Simulation summary

1. CaPtP [Pmc2₁], (110) facet, thickness t = 3.8 Å: r2SCAN+D3(BJ) electron affinity 1.98 eV
2. RuPt₅ [P4/mmm], (101) facet, thickness t = 8.0 Å: HSE06 density of states within about 0.2 eV of the Fermi level 0.957 states/eV per atom
3. Sc₅Co₄Sn [P4/mmm], (110) facet, thickness t = 4.3 Å: r²SCAN (remark: doubtful) surface energy 1.53 J/m²
4. VTaCSi [P3̄m1], O at the C position (O_C) (next to 6 V), substitution level 1/8: r²SCAN density of states within about 0.4 eV of the Fermi level 0.438 states/eV per atom
5. AuIn2 [I4/mcm]: SG4 computed band gap 0.00 eV [experiment: AuIn2 (Fm-3m): band gap = 0 eV (a metal, no gap)]
6. SrAgIn [P6̄2m], (101̄0) facet, thickness t = 20.2 Å: r2SCAN+SOC (remark: doubtful: it includes the strain energy of another functional's geometry) surface energy 0.72 J/m²
7. Y3Rh2PdIn3 [P-62m]: PET-MAD-S 1.6 (machine-learned potential) elastic constant C44 51.91 GPa, Poisson's ratio (Hill average) 0.352, longitudinal speed of sound in a polycrystal 4.101 km/s, transverse speed of sound in a polycrystal 1.962 km/s, elastic Debye temperature 237.3 K
8. LiFeW₂O₈ [C2/c]: PBEsol+U (remark: not the ground state) largest spin moment on one atom 4.144 μB [experiment: ordered moment = 4.2 μB (for Fe, give or take 0.1, the amplitude of a nearly circular cycloid, at 5 K, by neutron diffraction, on a powder)]
9. MgOsO₄, (010)-oriented film, ~13 Å thick ({110} of the parent tetragonal lattice), outermost O replaced by S: HISS computed band gap 0.00 eV
10. BaSrNiSbO₆ [F4̄3m]: optB88-vdW density of states within about 0.4 eV of the Fermi level 0.469 states/eV per atom
11. Al₅Ge [Cmmm], neutral Ge-on-Al antisite (GeAl) (site 1 of 3), supercell size: 36 atoms: PBEsol density of states within about 0.4 eV of the Fermi level 0.402 states/eV per atom
12. Ag₂Pd₃Sn [C2/m]: r²SCAN lattice constant a 8.501 Å, lattice constant b 4.229 Å, lattice constant c 5.619 Å, density 10.96 g/cm³, mean distance to the nearest neighbour 2.763 Å, β of the conventional cell 101.4 °
13. scandium monoselenide [P6₃/mmc], neutral Se vacancy (VSe), in the scandium-rich limit, using a cell of 36 atoms: r²SCAN (remark: doubtful: it includes the strain energy of another functional's geometry) defect formation energy 0.99 eV
14. Ge₅Si [R32], neutral Si vacancy (VSi), supercell size: 48 atoms: PBEsol computed gap between filled and empty levels 0.000 eV
15. Nb₄V₂CN₅ [P3m1], neutral C vacancy (Vac_C), supercell size: 48 atoms: PBEsol+DMFT largest lasting moment of a d shell in the paramagnet 0.178 μB, largest instantaneous moment of a d shell 1.720 μB
16. BaClBr [Pnma], neutral Cl-on-Br antisite (ClBr), supercell size: 24 atoms: HSE06 computed widest gap near the Fermi level 6.197 eV, computed gap between filled and empty levels 6.197 eV
17. K₂Ag₂TiS₄ [C222]: r²SCAN lattice constant a 5.942 Å, lattice constant b 12.98 Å, lattice constant c 5.910 Å
18. SrIrZnO₅ [C2/c], neutral Zn vacancy (VZn), supercell size: 32 atoms: HSEsol net spin moment of the cell 10 μB, largest spin moment on one atom 1.011 μB
19. BaSrAl2 [Cmcm]: HSEsol computed band gap 0.00 eV
20. Hf3Ti2C2N3 [Imm2], (010) surface, 8.9 Å film: HSE06 (remark: doubtful) density of states within about 0.2 eV of the Fermi level 0.174 states/eV per atom
21. In₂Ga₄P₅As [P3m1]: sX-LDA computed widest gap near the Fermi level 1.154 eV, computed gap between filled and empty levels 1.154 eV
22. BaAg₂ [P6/mmm], (112̄0) facet, thickness t = 12.0 Å: HSE12 (remark: doubtful: it includes the strain energy of another functional's geometry) surface energy 0.58 J/m²
23. MgAl2O4 spinel [Fd-3m], Se substituting for O, 3.12% Se: DD-r2SCANH computed widest gap near the Fermi level 7.170 eV, computed gap between filled and empty levels 7.170 eV
24. Rh₄SiP [R3̄m], C at the P position (CP), substitution level 1/4: r2SCAN+D3(BJ)-ATM substitution energy 4.38 eV
25. CaBiSbO₄ [Cm]: mBEEF hole mass (harmonic mean over directions) 2.147 m_e, energy of mixing from CaBi2O4 and CaSb2O4 in the C2/m structure 15.93 meV/atom
26. TaWSiC₃ [Cm]: BEEF-vdW density of states within about 0.4 eV of the Fermi level 0.396 states/eV per atom
27. Ti₂W₅C₃N₄ [P3m1]: PBEsol+DMFT largest lasting moment of a d shell in the paramagnet 0.186 μB, largest instantaneous moment of a d shell 1.532 μB
28. VAl₂Cl₈ [C2/c], neutral Cl-on-vanadium antisite (Cl_V), supercell size: 44 atoms: r2SCAN+D3(BJ) net spin moment of the cell 8 μB, largest spin moment on one atom 2.424 μB
29. Ta₃Nb₂TiC₆ [P1̄], B at the C position (BC) (next to 2 Nb, 3 Ta and 1 Ti), substitution level 1/12: AM05 (remark: doubtful: it includes the strain energy of another functional's geometry) substitution energy 0.16 eV
30. V₂Pt₃ [I4/mmm]: r²SCAN density of states within about 0.4 eV of the Fermi level 0.755 states/eV per atom
31. NiTeS₂ [R3̄m], neutral Te vacancy (VTe), supercell size: 28 atoms: LDA density of states within about 0.4 eV of the Fermi level 0.599 states/eV per atom
32. Hf₃PtS₄Se₄ [Cm], neutral Se vacancy (VSe) (site 3 of 4), 24-atom host supercell, chemical potentials taken from the elemental phases: LDA (remark: doubtful: it includes the strain energy of another functional's geometry) defect formation energy 1.75 eV